DFT results

| crystal | symmetry | system | functional | remark | result | experiment |
|---|---|---|---|---|---|---|
| 1T-TiSe2 | P-3m1 | - | rev-vdW-DF2 | without LO-TO splitting | highest Γ-point phonon frequency 297 cm^-1 | - |
| Mo4W | Fmmm | biaxially strained by -1% in the (001) plane | PBE | - | maximum first-shell W–neighbour separation r_max 2.754 angstrom; out-of-plane strain normal to (001) 0.891 % | - |
| α-PbCsI3 | - | - | MS2 | - | calculated bandgap 1.24 eV | - |
| In3TeSeS | Cm | external pressure of 3 GPa | TPSS | - | orientationally averaged effective hole mass (harmonic average) 0.227 m₀ | - |
| CdMnSb2S2 | Pm | - | LDA | - | formation energy per atom -0.25 eV/atom | - |
| Fe5Co2 | Fmmm | +2.4% biaxial strain in the (001) plane | MACE-MPA-0 (machine-learned potential) | - | ΔE vs. the undeformed cell 15.62 meV/atom; avg. in-plane stress (+ = tension) 8.451 GPa | - |
| ZrTi3Si4 | Pmmm | - | PET-MAD-S 1.6 (machine-learned potential) | - | average volume per atom 15.4 Å³ per atom | - |
| AlB2N3 | P6_3/mmc | external pressure of 6 GPa | PBE+D3(BJ) | - | lowest zone-center optical phonon frequency (negative if imaginary) -358.2 cm^-1 | - |
| CoFeSi4 | Imma | - | PBE | - | average DOS within approximately ±0.4 eV of the Fermi level 0.588 states/eV per atom; E − E(R-3m ordering) 2.078 meV/atom | - |
| CaCd2P2 | P-3m1 | - | PBE | - | average volume per atom 22.8 Å³ per atom | volume = 22.28 Å³/atom (diffraction) |
| SnSiGe2O8 | C2/c | - | rigid-ion Morse (force field) | - | bulk modulus K 271 GPa | - |
| HgCdTe2 | P3m1 | - | Stillinger-Weber (force field) | - | average volume per atom 33.8 Å³ per atom | - |
| Pb4SSe2Te | Pmm2 | - | PBEsol | - | a 4.325 angstrom; cell parameter along the b axis 6.161 angstrom; unit-cell parameter c 8.705 angstrom; mass density 8.208 g/cm3; mean NN distance 2.980 angstrom | - |
| SnO2 | Fd-3m | - | MACE-MPA-0+D3(BJ) (machine-learned potential) | - | formation energy per atom -1.34 eV/atom | SnO2 (tetragonal, P42/mnm): formation enthalpy = -580.7 kJ/mol, or -2.006 eV/atom (298 K) |
| In2B3P5 | Fmm2 | external pressure of 0.5 GPa | LDA | - | average volume per atom 17.9 Å³ per atom | - |
| beta-Ge3N4 | P63/m | -1% biaxial strain in the (0001) plane | PET-OMat-S (machine-learned potential) | - | ΔE vs. the undeformed cell 3.135 meV/atom; avg. in-plane stress (+ = tension) -4.006 GPa | - |